- AlGaN2 in P3m1: SevenNet-l3i5 (machine-learned potential) cell volume per atom 11.2 A^3/atom
- β-germanium nitride, initial symmetry P63/m: LDA cell volume per atom 12.3 A^3/atom
- AgLi$_{5}$AlSn in R3m, [0001] axis strained uniaxially by -2.4%: GGA-PBEsol cell volume per atom 16.3 A^3/atom
- Cu$_{2}$AsCl in P3m1: PBE+D3(BJ) cell volume per atom 18.2 A^3/atom
- NiPt in P$\bar{3}$m1: GGA-PBEsol cell volume per atom 13.1 A^3/atom
- cinnabar-type mercury selenide in P3$_{2}$21: PET-MAD-S 1.6+D3(BJ) (machine-learned potential) cell volume per atom 26.7 A^3/atom [experimental value: HgSe (F-43m): volume = 28.07 Å³/atom (diffraction)]
- PtNiSi$_{4}$ in R$\bar{3}$m: MACE-MPA-0 (machine-learned potential) cell volume per atom 15.0 A^3/atom
- Cr$_{2}$FeCoO$_{6}$ in R3: SevenNet-0 (machine-learned potential) cell volume per atom 10.3 A^3/atom
- MgZn4S5 in R3m, -2.4% uniaxial strain along [11-20]: r²SCAN cell volume per atom 19.9 A^3/atom
- rock-salt hafnium nitride in Fm$\bar{3}$m: GGA-PBE cell volume per atom 11.8 A^3/atom [experimental value: volume = 11.53 Å³/atom (diffraction)]
- LaScAl2O6 in R32: LDA cell volume per atom 9.9 A^3/atom
- Au$_{3}$Sn in P$\bar{6}$m2: LDA cell volume per atom 18.5 A^3/atom
- Mo2VReS8 in Pmm2, biaxial ε_∥ = -1.2%, (010) plane: PBE+D3(BJ) cell volume per atom 16.2 A^3/atom
- Ti$_{4}$NbC$_{2}$N$_{3}$ in R3m: LDA cell volume per atom 9.6 A^3/atom
- In$_{2}$GaSb$_{3}$ in P3m1: PET-OMAD-S (machine-learned potential) cell volume per atom 32.6 A^3/atom
- Mn$_{2}$TaSi$_{2}$ in Pbcm: GGA-PBE cell volume per atom 12.9 A^3/atom
- TaNbP$_{2}$O$_{10}$ in Pm: r²SCAN cell volume per atom 12.3 A^3/atom
- Cu$_{3}$Cl$_{2}$Br in Immm: revPBE cell volume per atom 19.2 A^3/atom
- CdSnO$_{2}$ in P4mm: r²SCAN+rVV10 cell volume per atom 16.6 A^3/atom
- Hg$_{5}$Zn$_{3}$SSe$_{7}$ in R3m: GGA-PBEsol cell volume per atom 26.0 A^3/atom
- Mo$_{2}$CrN$_{3}$ in P$\bar{3}$m1, at 1.5 GPa: MACE-MPA-0 (machine-learned potential) cell volume per atom 9.9 A^3/atom
- Sn$_{5}$MgO$_{6}$ in P4mm, at 6 GPa: PBE+D3(BJ) cell volume per atom 15.2 A^3/atom
- EuSnGe$_{2}$P$_{3}$ in Pmc2$_{1}$: PBE+U cell volume per atom 23.8 A^3/atom
- ZrBr4 in P2/c, -1.5% biaxial strain in the (001) plane: LDA cell volume per atom 28.5 A^3/atom
- TaNb$_{3}$AsP$_{3}$ in Pmm2, [100] axis strained uniaxially by -1.5%: MACE-MPA-0 (machine-learned potential) cell volume per atom 15.9 A^3/atom
- ordered Ge$_{0.5}$Si$_{2.5}$N$_{4}$ in I$\bar{4}$, +0.8% isotropic strain within the (001) plane: GFN1-xTB (tight binding) cell volume per atom 10.7 A^3/atom
- Sn$_{2}$Ge$_{4}$Se$_{3}$Te$_{3}$ in Cm: GGA-PBE cell volume per atom 28.5 A^3/atom
- TiSiC2 in R3m, +2% uniaxial strain along [0001]: PET-OMat-S (machine-learned potential) cell volume per atom 12.1 A^3/atom
- AgFeO2 in Cmcm: GGA-PBE cell volume per atom 12.7 A^3/atom [experimental value: AgFeO2 (R-3m): volume = 12.39 Å³/atom (diffraction)]
- wurtzite lithium fluoride in P6$_{3}$mc: PET-OMat-S (machine-learned potential) cell volume per atom 10.3 A^3/atom [experimental value: LiF (Fm-3m): volume = 8.17 Å³/atom (diffraction)]
- Hf$_{2}$Ni in I4/mcm: r²SCAN (remark: doubtful) cell volume per atom 17.6 A^3/atom [experimental value: volume = 17.95 Å³/atom (diffraction)]
- Hf$_{2}$TiMoSi$_{4}$ in Pm, -1% isotropic strain within the (001) plane: r²SCAN cell volume per atom 15.5 A^3/atom